DFT-PBE gives Pb2SSe in P-4m2 (remark: without LO-TO splitting) a highest zone-center phonon of 190 cm⁻¹.
GFN1-xTB (tight binding) gives SnSi₄C₅ in R3m (+2.25% [1-100]/[0001] shear strain) a hole mass (harmonic mean over directions) of 1.156 m_e, an energy relative to the unstrained cell of 1.712 meV/atom and a shear stress of 2.096 GPa.
DFT-PBE gives Sr₂PtO₂S₂ in Imm2 (-0.5% uniaxial strain parallel to [001]) a volume of 19.1 Å³ per atom.
TPSS gives zinc-blende cadmium(II) selenide (+1.5% [001]/[110] shear strain) an energy relative to the unstrained cell of 0.440 meV/atom and a shear stress of 0.321 GPa.
rev-vdW-DF2 gives PbCl2-type tin dichloride a formation energy of -1.19 eV per atom. Experimentally, it has a formation enthalpy of -331 kJ/mol (orthorhombic).
DFT-PBE predicts that SrSm in R-3m has a magnetic moment of 3.28 μB per atom.
DFT-PBE predicts that strontium magnesium tungstate (Sr₂MgWO₆) in I4/m ((001) plane strained biaxially by -1.2%) has a volume of 12.6 Å³ per atom.
GW (G0W0 from PBE) gives CdI2-type magnesium diiodide in P-3m1 ((0001) plane strained biaxially by -0.8%) a computed smallest direct gap of 5.506 eV.
PET-OMat-S (machine-learned potential) gives Na₃V₆N₁₁ in P4bm (-2% uniaxial strain parallel to [100]) a volume of 14.2 Å³ per atom.
LAK predicts that AuZn₃ in P-6m2 has a density of states within about 0.2 eV of the Fermi level of 0.208 states/eV per atom.
DFT-PBE gives Na₂Ti₂Sb₂O in I4/mmm ((001) plane strained biaxially by -1.2%) a lattice constant a of 4.098 Å, a lattice constant c of 17.09 Å, a density of 4.643 g/cm³, a mean distance to the nearest neighbour of 2.594 Å, a shortest distance from Sb to its first shell of neighbours of 2.899 Å and a longest distance from Sb to its first shell of neighbours of 3.550 Å. Experimentally, unstrained Na2Ti2Sb2O (I4/mmm) has a = 4.144, c = 16.561 Å.
revPBE predicts that a sheet of ZrVP₂Cl₂ (fixed ZrVAs₂Cl₂ cell) has a magnetic moment of 0.16 μB per atom.
DFT-PBE predicts that InAl2Sb3 in P3m1 has a computed smallest direct gap of 0.443 eV.
DFT-PBE gives a sheet of InGaSSe (biaxial strain ε_∥ = -0.5%) (remark: doubtful) an electron affinity of 4.62 eV.
DFT-PBEsol gives SrCaPb2O6 in I-42m a lattice constant a of 5.794 Å, a lattice constant c of 8.561 Å, a density of 7.375 g/cm³ and a mean distance to the nearest neighbour of 2.229 Å.
DFT-r2SCAN gives titanium orthosilicate (TiSiO₄) in P2 (remark: doubtful: it includes the strain energy of another functional's geometry) a formation energy of -3.11 eV per atom.